Calculations on WSSe (No. 156) (P3m1 order with 33% unlike pairs) with GFN1-xTB (tight binding) (remark: doubtful: it relaxed to a cell whose proportions differ from the given one's by over 8%) yield a calculated band gap of 1.0 eV. As measured, WSSe (R3m) has an optical gap of 1.77 eV (film, 1 layer, 295 K, micro-photoluminescence peak).
With LDA, we obtain for magnesium indium selenide (No. 82) a calculated band gap of 1.3 eV.
With HSE06, we obtain for Ba2Bi2O5 (No. 14) (+1.5% uniaxial strain along [010]) a calculated band gap of 2.9 eV.
With SCAN0, we obtain for YCu2BiO2Se2 (No. 35) (at 15 GPa) a calculated band gap of 3.1 eV.
Calculations on Hf2NbB6 (P6/mmm) with HSE06 yield a calculated band gap of 0.0 eV.
Calculations on As7PS12 (No. 6) (on the lattice of Sb7PS12) with B3LYP yield a calculated band gap of 1.9 eV.
With B3LYP, we obtain for Mg6Zn4Se2TeS7 (Pm) a calculated band gap of 2.3 eV.
Calculations on FeVSb2O8F2 (No. 2) (on the lattice of FeVP2O8F2) with GAM yield a calculated band gap of 0.0 eV.
Calculations on anatase TiO2 (I41/amd) (+1.12% shear strain between [001] and [100]) with DD-RSH-CAM yield a calculated band gap of 4.6 eV. As measured, unstrained TiO2 (I41/amd) has a band gap of 3.17 eV (powder, 295 K, diffuse reflectance).
Calculations on TiRh2Al5 (Cm) (+0.8% uniaxial strain along [001]) with HSE06 yield a calculated band gap of 0.0 eV.
With LDA, we obtain for HfZr2S2Se4 (No. 156) a calculated band gap of 0.2 eV.
With RS-DDH, we obtain for HfTiMo2O10 (No. 2) a calculated band gap of 4.4 eV.